GdMn₃V₄O₁₂ in Im-3
functional: r2SCAN+U
minimum of the donor d character at the valence band edge and the acceptor d character at the conduction band edge: 1 %

CsSbCl6 in R-3
functional: DFT-PBE
average volume per atom: 34.8 Å^3/atom

Li₂TaAs₂ in P-3m1
functional: DFT-r2SCAN
formation enthalpy: -0.59 eV atom⁻¹

Sr₂WO₄F₂ in P-1
functional: DFT-r2SCAN
total magnetic moment per atom: 0.00 Bohr magnetons per atom

MgCN2 in R-3m, compare: mixture
functional: DFT (LDA)
LDA equilibrium volume: 10.44 Å^3/atom
LDA formation energy: -0.814 eV atom⁻¹
experiment: formation enthalpy -61 kcal/mol, or -0.661 eV/atom (298 K)

K6MnMo2O11 in P-1
functional: a learned potential, on a structure that the potential relaxed and DFT didn't
MLIP-relaxed volume (no DFT relaxation): 17.72 Å^3/atom
MLIP formation energy (MLIP-relaxed structure, no DFT relaxation): -2.053 eV atom⁻¹
machine-learned force field energy above the hull of competing phases (MLFF-optimised geometry, not optimised by DFT): 74 meV atom⁻¹

VWPt₂ in I-4m2, no spin
functional: DFT-r2SCAN
calculated energy gap: 0.00 eV

CsCu₃O₂ in P-3m1
functional: DFT-r2SCAN
mass density: 4.68 g/cm^3
energy above the lowest-energy combination of other phases: -15 meV atom⁻¹
cohesion energy: 3.83 eV atom⁻¹

YCI in C2/m
functional: r2SCAN+rVV10
calculated energy gap: 0.00 eV
experiment: band gap 0 eV (a metal, no gap)

K4V5O14 in C2
functional: r2SCAN+rVV10
formation enthalpy: -2.55 eV atom⁻¹

thallium monotelluride in Fm-3m
functional: r2SCAN+rVV10
mass density: 8.66 g/cm^3
energy above the lowest-energy combination of other phases: 60 meV atom⁻¹
cohesion energy: 2.63 eV atom⁻¹
Fermi-level density of states: 0.53 per eV per atom
experiment: TlTe (tetragonal, I4/mcm): density 8.42 g/cm³

ordered Ta₀.₄Nb₀.₆As₀.₄P₀.₆ in P6₃/mmc
functional: DFT-r2SCAN
formation enthalpy: -0.92 eV atom⁻¹

Li₃Ga₁₄ in R3m
functional: DFT-r2SCAN
modulus of rigidity: 29 GPa
E-modulus: 73 GPa

nickel oxyhydroxide in C2/c
functional: r2SCAN+U
mass density: 4.35 g/cm^3
energy above the lowest-energy combination of other phases: 86 meV atom⁻¹
experiment: NiO(OH) (β): density 4.62 g/cm³ (powder, X-ray diffraction)

Cs₄CoO₂F₃ in P4/nmm
functional: DFT-r2SCAN
formation enthalpy: -2.23 eV atom⁻¹

Fe3BO6 in Pnma
functional: DFT-r2SCAN
average volume per atom: 9.5 Å^3/atom
experiment: volume 9.60 Å³/atom (diffraction)

Rb₂CuFeCl₆ in Fm-3m, transition: Néel
functional: r2SCAN+rVV10 fit to orders, mean field
molecular-field Néel point (fit to ordered spin states): 158 K

LuNi₂Ge₂ in I4/mmm
functional: DFT-r2SCAN
average volume per atom: 15.4 Å^3/atom

RaMgAcTaO₆ in P4₂/mmc
functional: DFT-HSE06
calculated E_g (direct): 5.32 eV

Ba2MgP2 in Ibam
functional: DFT-PBE
average volume per atom: 30.2 Å^3/atom

Na₄Ag₃F₈ in Cmmm
functional: DFT-r2SCAN
average volume per atom: 13.9 Å^3/atom

vanadium(III) oxyfluoride in Cm
functional: r2SCAN+rVV10
average volume per atom: 10.8 Å^3/atom

Pb2BiO2(AsO4) in Cmc21
functional: DFT-r2SCAN
average volume per atom: 16.5 Å^3/atom

K2MnI4 in P21/m
functional: r2SCAN+rVV10
formation enthalpy: -1.30 eV atom⁻¹